{"compound": "ZrFePd2", "space_group": "I4/mmm, #139", "method": "HSE06", "volume [Å³ per atom]": 16.1}
{"compound": "TiNi5Cu2", "space_group": "I4/mmm, #139", "system": "(001) in-plane biaxial strain of +1.6%", "method": "EAM (force field)", "volume [Å³ per atom]": 11.9}
{"compound": "TaNb2Mo3", "space_group": "P2/m", "system": "-1.5% biaxial strain in the (001) plane", "method": "r2SCAN", "volume [Å³ per atom]": 16.6}
{"compound": "MnWP2", "space_group": "P63/mmc, #194", "method": "LDA", "volume [Å³ per atom]": 12.9}
{"compound": "Cu3Au-type TiPt3", "system": "uniaxial [001] strain of -0.5%", "method": "PBEsol", "volume [Å³ per atom]": 14.8, "experimental value": "unstrained TiPt3 (Pm-3m): volume 14.80 Å³/atom (diffraction)"}
{"compound": "CrAs2", "space_group": "Pnn2", "system": "at 7.5 GPa", "method": "r2SCAN", "volume [Å³ per atom]": 16.6}
{"compound": "Fe3CoPd2Ni6", "space_group": "P4mm", "system": "+1.5% biaxial strain in the (110) plane", "method": "r2SCAN", "volume [Å³ per atom]": 11.9}
{"compound": "HfTaCN", "space_group": "P3m1", "method": "PBEsol", "volume [Å³ per atom]": 11.7}